Calculated properties

compound & space group & case & method & volume [Å³/atom] & measured \\
\hline
monoclinic Pt-Ag-Cu compound PtAgCu4 & Pm, no. 6 & - & MACE-MPA-0 (machine-learned potential) & 13.7 & - \\
CaSrO4 & I422 & +1.5% uniaxial strain along [001] & r²SCAN & 12.7 & - \\
Cu3Au-type Cu3Pd & - & (001) plane strained biaxially by -1.5% & PBEsol & 12.1 & unstrained Cu3Pd (Pm-3m): volume = 12.56 Å³/atom (diffraction) \\
orthorhombic yttrium scandium aluminum nitride (YScAl2N4) & Pmm2, no. 25 & ε_[100] = -1.5%, uniaxial & PET-OMAD-S (machine-learned potential) & 10.5 & - \\
trigonal AlSrSiH & P3m1, no. 156 & - & PBEsol & 18.5 & - \\
Mn3RhN & Pm-3m & at 12 GPa & PBE+rVV10L & 10.1 & - \\
In2SbAs & P-4m2 & P-4m2 order with 33% unlike pairs & PBE & 33.0 & - \\
monoclinic zirconium niobium nitride (Zr4Nb3N7) & C2/m, no. 12 & - & PET-MAD-S 1.6 (machine-learned potential) & 11.6 & - \\